We ran r2SCAN meta-GGA on LiNiSi (space group P4/nmm) and found that its cell volume per atom is 14.5 Å^3/atom.
Experimentally, BaS (Fm-3m) has a volume of 32.58 Å³/atom (diffraction). We ran r2SCAN meta-GGA on BaS (space group No. 221) and found that its cell volume per atom is 28.2 Å^3/atom.